{"compound": "Nb2WTaSi4Sb4", "space_group": "I4mm, tetragonal", "method": "PBEsol", "volume [Å³/atom]": 17.7}
{"compound": "Na2YScTe4", "space_group": "P2/m", "method": "mBEEF", "volume [Å³/atom]": 30.5}
{"compound": "Mo3Ni2O8", "space_group": "P6_3mc, hexagonal", "system": "-2% biaxial strain in the (0001) plane", "method": "r2SCAN", "remark": "doubtful: this method may have relaxed the cell to another structure than the given one", "volume [Å³/atom]": 11.0}
{"compound": "PtZr2S6", "space_group": "P-31m, trigonal", "system": "+1% biaxial strain in the (0001) plane", "method": "HSE06+D3", "volume [Å³/atom]": 22.5}
{"compound": "InSeCl7", "space_group": "P1, triclinic", "system": "at 4 GPa", "method": "rev-vdW-DF2", "volume [Å³/atom]": 23.5}
{"compound": "scheelite calcium tungstate", "method": "SCAN", "volume [Å³/atom]": 12.9, "measured": "volume = 13.03 Å³/atom (diffraction)"}
{"compound": "C18H10Br2N2O4", "space_group": "P2_1/c, monoclinic", "method": "r2SCAN+D3(BJ)", "volume [Å³/atom]": 11.0, "measured": "volume = 11.17 Å³/atom (298 K, diffraction)"}
{"compound": "Cs6OSe2", "space_group": "P-3m1, trigonal", "system": "at 1 GPa", "method": "HSE06", "volume [Å³/atom]": 37.1}
{"compound": "VRu2O6", "space_group": "P4_2/mnm, tetragonal", "method": "HISS", "volume [Å³/atom]": 9.9}
{"compound": "carbon diselenide", "space_group": "Pnma, orthorhombic", "method": "rVV10", "volume [Å³/atom]": 28.1}
{"compound": "Zn4CoTi5", "space_group": "P4/mmm, tetragonal", "method": "PET-OMat-S (machine-learned potential)", "volume [Å³/atom]": 15.1}
{"compound": "Mn9Dy5As7", "space_group": "P-6, hexagonal", "method": "PBE", "volume [Å³/atom]": 16.8}
{"compound": "Pt5O8", "space_group": "F-43m, cubic", "method": "r2SCAN+rVV10", "volume [Å³/atom]": 13.3}
{"compound": "C14H12N2Se4", "space_group": "P-1, triclinic", "system": "at 2 GPa", "method": "PET-MAD-S 1.6+D3(BJ) (machine-learned potential)", "remark": "doubtful: it relaxed to a cell whose proportions differ from the given one's by over 8%", "volume [Å³/atom]": 10.5}
{"compound": "Nb2MoSiGe5", "space_group": "C2", "method": "PBEsol", "volume [Å³/atom]": 15.3}
{"compound": "zirconium titanate", "space_group": "I-4m2, tetragonal", "method": "PBEsol", "volume [Å³/atom]": 12.7}
{"compound": "Ti2WAl2", "space_group": "C2/m", "method": "PET-OMat-S (machine-learned potential)", "volume [Å³/atom]": 16.1}
{"compound": "GaAgMg2SeS3", "space_group": "Cm, monoclinic", "method": "r2SCAN", "volume [Å³/atom]": 22.9}
{"compound": "Nb2HfN", "space_group": "P4/nmm, tetragonal", "method": "r2SCAN-L", "volume [Å³/atom]": 15.1}
{"compound": "Hg3Cd2S3Se2", "space_group": "Imm2, orthorhombic", "method": "r2SCAN", "volume [Å³/atom]": 27.2}
{"compound": "Cu2Se3", "space_group": "Cmcm, orthorhombic", "system": "+1.6% biaxial strain in the (010) plane", "method": "r2SCAN+rVV10", "volume [Å³/atom]": 21.5}
{"compound": "Ni6Co2FeMn3", "space_group": "Pmm2, orthorhombic", "system": "-1% biaxial strain in the (001) plane", "method": "MEAM (force field)", "volume [Å³/atom]": 11.3}
{"compound": "In4NP2As", "space_group": "Pm, monoclinic", "system": "-1% biaxial strain in the (100) plane", "method": "PBEsol", "volume [Å³/atom]": 22.8}
{"compound": "Bi2SSe2", "space_group": "R3m, rhombohedral", "method": "HSE06+D3(BJ)", "volume [Å³/atom]": 26.4}